With HSE06, we obtain for the (11-20) surface of ordered In0.75Ga0.25As (P3m1) (film 4.2 angstroms in thickness) a theoretical energy band gap of 2.49 eV. Experiment gives bulk In0.75Ga0.25As (alloy, F-43m) a band gap of 0.57 eV (13 K, photoluminescence).
With HSE12s, we obtain for the (10-10) surface of CuPtF6 (R-3) (film 7.2 angstroms in thickness) a theoretical energy band gap of 1.32 eV.
Calculations on the (001) surface of Au2Cu (I4/mmm) (film 5.7 angstroms in thickness) with HSEsol+SOC yield a theoretical energy band gap of 0.00 eV.
With HSE06, we obtain for the (11-20) surface of BaSbAs (P3m1) (film 12.0 angstroms in thickness) a theoretical energy band gap of 0.00 eV.
With HSEsol, we obtain for the (10-10) surface of Sc4Ni2ZnGa (R-3m) (film 6.6 angstroms in thickness) a theoretical energy band gap of 0.00 eV.
Calculations on the (001) surface of La6CN2 (P-1) (film 8.3 angstroms in thickness) with HSE06 yield a theoretical energy band gap of 0.00 eV.
With GW (G₀W₀@PBE), we obtain for Nb2S5 (C2/c) a theoretical energy band gap of 0.95 eV.
Calculations on the (11-20) surface of ordered K0.8Na0.2At (R-3m) (film 5.0 angstroms in thickness) with PBEsol yield a theoretical energy band gap of 3.11 eV.
With HISS, we obtain for an isolated sheet of HMnCl3 (P-1) (1-layer) (remark: not the ground state) a theoretical energy band gap of 5.64 eV.
With HSE12, we obtain for the (001) surface of LiCaSb (Pnma) (film 16.4 angstroms in thickness) a theoretical energy band gap of 1.34 eV.
With HSE06, we obtain for Mn5FeGeGa (Amm2) a theoretical energy band gap of 0.00 eV.
With PBEsol, we obtain for ordered Ta0.25Nb0.75Pt3 (Fmm2) a theoretical energy band gap of 0.00 eV.
With HSE06, we obtain for Ba4S3O (P-43m) a theoretical energy band gap of 3.38 eV.
With PBEsol, we obtain for MgFeAlO4 (Imma) (remark: not the ground state) a theoretical energy band gap of 1.02 eV.
Calculations on HfV2SnS8 (Pm) with LDA yield a theoretical energy band gap of 0.00 eV.
Calculations on the (110) surface of RbKS (Pnma) (film 10.6 angstroms in thickness) with N12-SX yield a theoretical energy band gap of 2.36 eV.
Calculations on TlSe-type thallium indium ditelluride with rev-vdW-DF2 yield a theoretical energy band gap of 0.16 eV. Measurements on it find a band gap of 0.86 eV (indirect).
With MS1, we obtain for the (100) surface of AgPb2ClBr4 (C2/m) (film 17.8 angstroms in thickness) a theoretical energy band gap of 2.17 eV.
With HSE06, we obtain for Pd6AgAlGa (Fmm2) a theoretical energy band gap of 0.00 eV.
Calculations on the (11-20) surface of MgPbSnS3 (P3m1) (film 7.9 angstroms in thickness) with SCAN+rVV10 yield a theoretical energy band gap of 1.57 eV.
With HSE06, we obtain for the (10-10) surface of Sc3O (R-3c) (film 8.1 angstroms in thickness) a theoretical energy band gap of 0.00 eV.
With HSE12, we obtain for the (100) surface of CuTiGe (I4/mmm) (film 10.8 angstroms in thickness) a theoretical energy band gap of 0.00 eV.
Calculations on ordered HfSe1.25S0.75 (Pm) with HSE06+D3(BJ) yield a theoretical energy band gap of 0.89 eV.
Calculations on the (11-20) surface of Ti2NbMoC4 (R-3m) (film 4.6 angstroms in thickness) with HISS yield a theoretical energy band gap of 0.00 eV.
With HSE06, we obtain for the (100) surface of ScZr2Au6 (C2/m) (film 4.3 angstroms in thickness) a theoretical energy band gap of 0.00 eV.
Calculations on the (100) surface of Sr2NiO3Cl (P4/nmm) (film 3.8 angstroms in thickness) with r²SCAN+rVV10 yield a theoretical energy band gap of 0.00 eV.
Calculations on ZrTi2Co3Cu6 (Fmmm) with HSE06 yield a theoretical energy band gap of 0.00 eV.
Calculations on KMgSbCl6 (P312) with SCAN+rVV10 yield a theoretical energy band gap of 3.67 eV.
Calculations on Mg2Pt5As2 (P4/mmm) with PBEsol yield a theoretical energy band gap of 0.00 eV.
Calculations on the (100) surface of PtAg3 (I4/mmm) (film 8.1 angstroms in thickness) with HSE12s+SOC yield a theoretical energy band gap of 0.00 eV.
With r²SCAN, we obtain for TaVN (P3m1) a theoretical energy band gap of 0.00 eV.
With HSE06+D3, we obtain for a sheet of Hf2S3Te (Pm) (2 layers) a theoretical energy band gap of 0.45 eV.